1. In2PAs [P-4m2], +1% uniaxial strain along [001]: DFT (LDA) (remark: without LO-TO splitting) ω_max(Γ) 303 cm^-1
2. vacancy-ordered double perovskite cesium hexachloroplatinate(IV), (001) biaxial strain, ε∥ = +1.5%, ε⊥ = 0: DFT-PBEsol (remark: without LO-TO splitting) ω_max(Γ) 333 cm^-1; vs experiment: unstrained Cs2PtCl6 (Fm-3m): highest zone-centre phonon 338.9 cm⁻¹ (low-temperature Raman)
3. diarsenic tritelluride, freestanding sheet: CHGNet 0.3.0 (machine-learned potential) (remark: without LO-TO splitting) ω_max(Γ) 193 cm^-1
4. magnesium monoxide, (111) biaxial strain, ε∥ = +3%, ε⊥ = 0: DFT-PBEsol (remark: without LO-TO splitting) ω_max(Γ) 337 cm^-1; vs experiment: unstrained MgO (rocksalt, Fm-3m): highest zone-centre phonon 401 cm⁻¹ (powder, IR absorption)
5. carbon dioxide [P6₂22]: MACE-MPA-0 (machine-learned potential) (remark: without LO-TO splitting) ω_max(Γ) 1078 cm^-1; vs experiment: CO2 (alpha-CO2 (cubic), Pa-3): highest zone-centre phonon 2344 cm⁻¹ (film, 65 K, infrared transmission spectroscopy)
6. CuPt-ordered Ga2PAs [R3m], +3% uniaxial strain along [0001], other dimensions held: MACE-MPA-0 (machine-learned potential) (remark: without LO-TO splitting) ω_max(Γ) 317 cm^-1
7. 4H-elemental silicon [P6₃/mmc]: PET-MAD-S 1.6 (machine-learned potential) (remark: without LO-TO splitting) ω_max(Γ) 509 cm^-1; vs experiment: Si (Fd-3m): highest zone-centre phonon 520 cm⁻¹ (Raman scattering)
8. indium aluminum arsenide (InAl₅As₆) [Pmm2]: PET-MAD-S 1.6 (machine-learned potential) (remark: without LO-TO splitting) ω_max(Γ) 379 cm^-1
9. Ba2AlTaO6 [Fm-3m]: RPBE (remark: without LO-TO splitting) ω_max(Γ) 724 cm^-1
10. ordered W₀.₅Mo₀.₅ [Cmmm], -3.6% equibiaxial strain in (001): MACE-MPA-0 (machine-learned potential) (remark: without LO-TO splitting) ω_max(Γ) 249 cm^-1
11. GaB2N2P [P3m1]: DFT-PBEsol (remark: without LO-TO splitting) ω_max(Γ) 993 cm^-1
12. tungsten(IV) sulfide, freestanding sheet: revPBE (remark: without LO-TO splitting) ω_max(Γ) 423 cm^-1
13. zinc germanium dinitride [R3m], +0.8% equibiaxial strain in (0001): DFT (LDA) (remark: without LO-TO splitting) ω_max(Γ) 777 cm^-1; vs experiment: unstrained ZnGeN2 (Pna21): highest zone-centre phonon 785.9 cm⁻¹ (single crystal, polarized micro-Raman)
14. aluminum vanadium carbide (AlVC₂) [R3m]: PET-OMat-S (machine-learned potential) (remark: without LO-TO splitting) ω_max(Γ) 802 cm^-1
15. platinum iridium germanide (PtIrGe) [F-43m]: PET-OMat-S (machine-learned potential) (remark: without LO-TO splitting) ω_max(Γ) 234 cm^-1
16. WMoS₃Se [Cm], applied [001]–[010] shear of +4.5%: PBE+D3(BJ) (remark: without LO-TO splitting) ω_max(Γ) 438 cm^-1